Computed values

TPSS run on B2 MgAg [Pm-3m] finished: density of states within about 0.4 eV of the Fermi energy = 0.288 states/eV per atom
LDA run on Bi2CaMg2 [P-3m1, #164] finished: hole effective mass (harmonic mean over directions) = 0.119 m₀ [measured: hole mass = 0.46 m_e (single crystal, density-of-states mass from room-temperature Seebeck and Hall data)]